Calculations on ZrTiO4 (space group P-421m) with DFT (PBEsol) (remark: doubtful) yield a m_e* of 1.18 m₀.
With r2SCAN meta-GGA, we obtain for Mg3Zn3S2Se4 (space group P3m1) a m_e* of 0.18 m₀.
With SG4, we obtain for cubic SrSnO3 (space group Pm-3m) (+3% biaxial strain in the (111) plane) a m_e* of 0.17 m₀.
With vdW-DF2, we obtain for S1 Se2 Y2 (space group R3m, #160) a m_e* of 0.90 m₀.
Calculations on Bi1 Cs4 Cu2 P1 (space group Amm2, #38) with r2SCAN meta-GGA (remark: doubtful) yield a m_e* of 0.32 m₀.
Calculations on C8H12O4 (space group P-1, #2) (at 8 GPa) with TASK yield a m_e* of 2.56 m₀.
With rev-vdW-DF2, we obtain for Cl2 O2 Se1 (space group Fdd2, #43) (at 2 GPa) a m_e* of 0.59 m₀.
Experimentally, SiO2 (amorphous) has an electron mass of 0.5 m_e (film, tunnelling effective mass, thermally grown thin oxide, Fowler-Nordheim tunnelling). Calculations on low cristobalite (silicon(IV) oxide) with DFT (PBEsol) yield a m_e* of 0.54 m₀.
With rev-vdW-DF2, we obtain for Ca1 O2 Pb1 S2 Zn2 (space group P3m1, #156) a m_e* of 0.28 m₀.
In experiments on CdSe (F-43m), the electron mass is 0.119 m_e (film, doped, 10.5 nm, 4.2 K, cyclotron resonance). Calculations on zinc-blende CdSe (space group F-43m) (+0.75% uniaxial strain along [111]) with r2SCAN meta-GGA yield a m_e* of 0.09 m₀.
With DFT (PBEsol), we obtain for orthorhombic barium silicide (space group Pnma, #62) (+1.5% biaxial strain in the (010) plane, other dimensions held) a m_e* of 0.35 m₀.
Calculations on θ-aluminum(III) oxide (space group C2/m, #12) (+2.25% shear strain between [100] and [010]) with mBEEF (remark: doubtful: the differences between the cells may be largely numerical noise or rounding) yield a m_e* of 0.40 m₀.
With r2SCAN meta-GGA, we obtain for Cd1 Mg2 S2 Te1 (space group Cmc21, #36) a m_e* of 0.23 m₀.
Calculations on Ag2 Ca1 La2 Se6 Sr1 (space group Pm, #6) with DFT (PBEsol) yield a m_e* of 0.45 m₀.
With rev-vdW-DF2, we obtain for Br1 P1 Pb1 Sr1 (space group R3m, #160) (+0.5% uniaxial strain along [1-100]) a m_e* of 0.27 m₀.
Calculations on Cr1 Fr1 Se2 (space group R-3m, #166) with DFT (PBEsol) (remark: doubtful) yield a m_e* of 0.29 m₀.
Calculations on BI3 (space group P63/m) (at 2 GPa) with TASK yield a m_e* of 1.45 m₀.
Calculations on CaPbMo2O8 (space group I-4) with vdW-DF-C09 yield a m_e* of 1.94 m₀.
Calculations on cubic potassium hexabromotellurate(IV) (-1% uniaxial strain along [001]) with HSE06 hybrid DFT yield a m_e* of 0.40 m₀.
Calculations on ordered SnS0.75Se0.25 (space group Amm2, #38) with rev-vdW-DF2 yield a m_e* of 0.20 m₀.
Calculations on carbon dioxide (space group Cmce, #64) (at 1 GPa) with SOGGA11 yield a m_e* of 1.77 m₀.
Calculations on As2 S2 Se1 (space group R-3m, #166) (-0.75% biaxial strain in the (0001) plane) with HSE06+D3 yield a m_e* of 0.19 m₀.
Calculations on Ag2 S3 Si1 (space group P21/c, #14) (+2% biaxial strain in the (001) plane) with r2SCAN meta-GGA yield a m_e* of 0.26 m₀.
Calculations on silicon(IV) selenide (space group P-3m1, #164) (+2.25% biaxial strain in the (0001) plane, other dimensions held) with HSE06+D3 yield a m_e* of 0.33 m₀.
Calculations on Ge1 Hg2 P4 Sn1 (space group I-4, #82) with HSE03 yield a m_e* of 0.04 m₀.
Calculations on Cu2 Ge1 Sc2 Se8 Si1 (space group C2, #5) with DFT (PBEsol) yield a m_e* of 1.06 m₀.
With r²SCAN-L, we obtain for ordered GaI0.5Br0.5 (space group C2/m, #12) a m_e* of 0.15 m₀.
Calculations on ZnMnF6 (space group P312) with WC yield a m_e* of 1.95 m₀.
Calculations on Hf2 O8 Si1 Ti1 (space group P2/m, #10) (at 9 GPa) with r2SCAN meta-GGA (remark: doubtful) yield a m_e* of 1.37 m₀.
With HSE06+D3, we obtain for C4H20B4Cl2P2O6 (space group P-1) (remark: doubtful) a m_e* of 7.42 m₀.
With GLLB-SC, we obtain for Mg2 Mo1 O5 (space group Cmcm, #63) a m_e* of 1.65 m₀.
Calculations on ordered Zn0.5Hg0.5S (space group P21/m, #11) (on the lattice of CdHgS2) with r²SCAN+rVV10 yield a m_e* of 0.20 m₀.